Compound  Space group  System  Method  Calculated E_gap [eV]  experiment
orthorhombic Bi2O2S  Pnnm  at 12 GPa  B1WC  1.54  -
ZrV3  Fm-3m  on the lattice of TiV3  WC  0.00  -
tetragonal Mg2SSe  P-4m2  -2.4% uniaxial strain along [001]  PBEsol  2.75  -
cubic Ba3GeO  Pm-3m  -  LDA  0.00  Ba3GeO (orthorhombic inverse perovskite, Pnma): band gap = 0.58 eV (ceramic, 300 K, diffuse reflectance)
R-Nb2O5  -  -2% uniaxial strain along [001]  HISS  4.33  unstrained Nb2O5 (amorphous): band gap = 3.4 eV
orthorhombic Al4P3Sb  Amm2  -3.6% uniaxial strain along [100]  HSE06  0.49  -
tetragonal SbOBr  P4/nmm  -  HSE06+D3(BJ)  2.22  -
trigonal AlGa7N8  P3m1  -  evGW0@r2SCAN  3.73  -
cubic Mg2Pt6C  Fm-3m  -  HSE06  0.00  -
tetragonal Ca3PtO4  I4/mmm  -  HSE06  3.28  -
Nb2WVC4  Cm  -  HISS+SOC  0.00  -
tetragonal AlSc2Hf  P4/mmm  -  HSE06  0.00  -
Ba3CaTe4  Cmmm  -2% biaxial strain in the (001) plane  r2SCAN0  3.05  -
rhombohedral GaAlAsSb  R3m  +1.5% shear strain between [11-20] and [0001]  HSE06  0.47  -
KRbAsOF5  Imm2  -  HSE06  5.47  -
cubic Ra2ZrSnO6  Fm-3m  +2% biaxial strain in the (001) plane, other dimensions held  LC-ωPBE  10.67  -